According to r²SCAN, Sc$_2$Co$_3$In (P6$_3$/mmc) has an atomic volume of 15.9 Å³/atom.
At the GGA-PBEsol level, calcium tungstate (I4$_1$/a) shows a median energy of optical transitions of 8.039 eV.
Experimentally, ZnTe (F-43m) has a band gap of 2.26 eV (bulk). According to HSE, ZnTe (F-43m) has a theoretical bandgap energy of 2.23 eV.
At the WC level, Fe$_3$Co$_2$ (I4/mmm) (remark: doubtful: it includes the strain energy of another functional's geometry) shows a formation enthalpy of 0.00 eV per atom.
At the LDA level, ZrAg$_3$ (Pm-3m) shows a N(E) within ~0.2 eV of E$_F$ of 1.437 states/eV per atom and a mean Fermi speed of 2.611 10⁵ m/s.
According to GGA-PBE, LiTb2Co5B2 (P4/mbm) has a cell parameter a of 9.115 Å and a c lattice constant of 3.063 Å.
According to PBEsol+U, 2H-YCuO$_2$ has an atomic volume of 15.2 Å³/atom.
At the TASK level, CoNb2O6 (P42/mnm) shows a net spin moment of 0.33 Bohr magnetons per atom.
At the LDA level, Co$_5$Pt$_4$Ni (Pmmm) (remark: without LO-TO splitting) shows a top zone-centre optical mode of 275 cm^-1.
At the GGA-PBEsol level, Ca$_3$Ag$_2$Zn$_2$P$_4$ (P-3m1) shows a N(E) within ~0.4 eV of E$_F$ of 0.097 states/eV per atom.
According to SevenNet-l3i5 (machine-learned potential), Ta$_2$Ni$_3$ (P4/nmm) (+1% biaxial strain in the (001) plane) has a ΔE vs. the undeformed cell of 1.606 meV atom⁻¹ and an average in-plane stress (tensile positive) of 1.878 GPa.
At the OFR2 level, Ti$_8$Fe$_6$IrPt (I4/mmm) shows a N(E) within ~0.4 eV of E$_F$ of 0.787 states/eV per atom.
At the LDA level, ordered Cd$_2$Ge$_{0.5}$Si$_{0.5}$O$_4$ (P2/m) (+1.6% biaxial strain in the (010) plane) shows an average electron effective mass of 0.16 m_0.
Experiment gives LaAlO3 (R-3c) a band gap of 5.6 eV (single crystal, optical measurement). According to PBEsol+D3, cubic LaAlO3 (Pm-3m) has a theoretical smallest direct gap of 3.522 eV.
At the GGA-PBEsol level, AgAuAl$_2$O$_4$ (P-6m2) shows an average electron effective mass of 0.53 m_0.
At the MACE-MPA-0 (machine-learned potential) level, ZrMoN$_2$ (P4/mmm) (remark: without LO-TO splitting) shows a top zone-centre optical mode of 419 cm^-1.